We ran PBE+D3(BJ) on the Pb_Cu defect in CuHFCl (#160) (-1% biaxial strain in the (0001) plane (indexed on the ordered cell), 1 in 8) and found that its length of lattice vector a is 3.815 Å, its unit-cell parameter c is 16.67 Å, its average of the 3 shortest interatomic distances from the doping site is 2.614 Å and its lattice volume change on a per-atom basis is 2.098 %. When a free-standing 2D crystal of Sn2S3Se (#6) (1 layer thick) is calculated with HSE06@PBE, the calculated band gap is 1.78 eV. When a (110)-oriented gamma-TaNO surface (7.4 Å thick) is calculated with PBEsol, the EA is 4.11 eV. We ran r2SCAN on the (110) surface of TiCo2Be (Fm-3m) (3.9 Å film) and found that its mean density of states in a window of roughly ±0.2 eV centred on EF is 0.743 states/eV per atom. We ran r2SCAN+rVV10 on the (11-20) surface of GaAlNAs (R3m) (5.3 Å film) and found that its IP is 5.05 eV. When a (111)-oriented W surface (5.5 Å thick) is calculated with PBE, the mean density of states in a window of roughly ±0.2 eV centred on EF is 0.818 states/eV per atom. When the (100) surface of NiPb3P4 (I-42m) (5.9 Å film) is calculated with r2SCAN (remark: doubtful: it includes the strain energy of another functional's geometry), the surface formation energy is 0.30 J m⁻². We ran r2SCAN on CdSnSi2O7 (#5) and found that its calculated band gap is 3.54 eV. We ran PBE on a (100)-oriented Zr2Au surface (#139) (6.6 Å thick) and found that its work function φ is 3.55 eV. We ran r2SCAN on CdHg5Se3S3 (#6) (remark: doubtful: it includes the strain energy of another functional's geometry) and found that its mixing enthalpy with respect to Pm CdHg5S6 and Pm CdHg5Se6 is 5.094 meV/atom. We ran PBEsol on K2NiAs2 (#63) and found that its bulk modulus B0 is 24 GPa. We ran AM05 on the (10-11) surface of Sb3In2 (P-3m1) (10.7 Å film) and found that its work function φ is 4.25 eV. When the Ga_Co defect in Mo2Co2Ni (#139) (site fraction 1/10) is calculated with PBEsol, the mean density of states in a window of roughly ±0.4 eV centred on EF is 1.147 states/eV per atom, the spin polarisation of the electronic states near the Fermi level is -38.69 %, the total magnetic moment per cell is 10.21 μB and the max. atomic spin moment ms is 1.024 μB. When a (11-20)-oriented Ti2SeS surface (#187) (11.5 Å thick) is calculated with PW91, the calculated band gap is 0.00 eV. When a (100)-oriented NbWSi4 surface (#12) (16.1 Å thick) is calculated with rev-vdW-DF2, the work function φ is 4.43 eV. We ran LAK on rhombohedral BiFeO3 and found that its max. atomic spin moment ms is 4.022 μB. As measured, it has an ordered moment of 4.11 μB (rhombohedrally distorted perovskite, single crystal, for Fe). When a sheet of In2SbI (P63mc) (3 layers) is calculated with LDA (remark: doubtful), the EA is 4.21 eV. When the neutral V_Se defect (site 5 of 7) in TiPt3SSe7 (#156) (36-atom supercell) is calculated with PBE+D3(BJ) (remark: doubtful), the mean density of states in a window of roughly ±0.4 eV centred on EF is 0.284 states/eV per atom and the spin polarisation of the electronic states near the Fermi level is 22.87 %. When the In_Sn defect in Heusler LiAg2Sn (#225) (site fraction 1/8) is calculated with PBE (remark: doubtful: it includes the strain energy of another functional's geometry), the substitution energy E_sub is -0.02 eV. When the neutral V_Si defect (site 3 of 4) in Si7C (#115) (C-rich limit, 32-atom supercell) is calculated with PET-OMAD-S (machine-learned potential), the ΔEf is 2.63 eV. When the N_O defect (site 7 of 8) in Zr2MoWO10 (#8) (10% N doping) is calculated with PBEsol, the length of lattice vector a is 7.733 Å, the b lattice parameter is 7.583 Å, the unit-cell parameter c is 7.191 Å, the d_avg (doped site to nearest atom) is 1.821 Å and the lattice volume change on a per-atom basis is 1.407 %. When a (110)-oriented IrNi2Cu surface (#47) (8.5 Å thick) is calculated with PBE, the avg. NN distance rNN is 2.544 Å, the height difference between the highest and lowest nuclei in the film is 6.479 Å and the smallest interatomic separation is 2.522 Å. When Zr2AuSe4 (#227) is calculated with PBEsol, the V/N is 24.1 A^3/atom. We ran vdW-DF-cx on the neutral V_Si defect (site 2 of 10) in SnGeSi10 (#8) (36-atom cell, chemical potentials of the pure elements) (remark: doubtful: it includes the strain energy of another functional's geometry) and found that its ΔEf is 1.15 eV.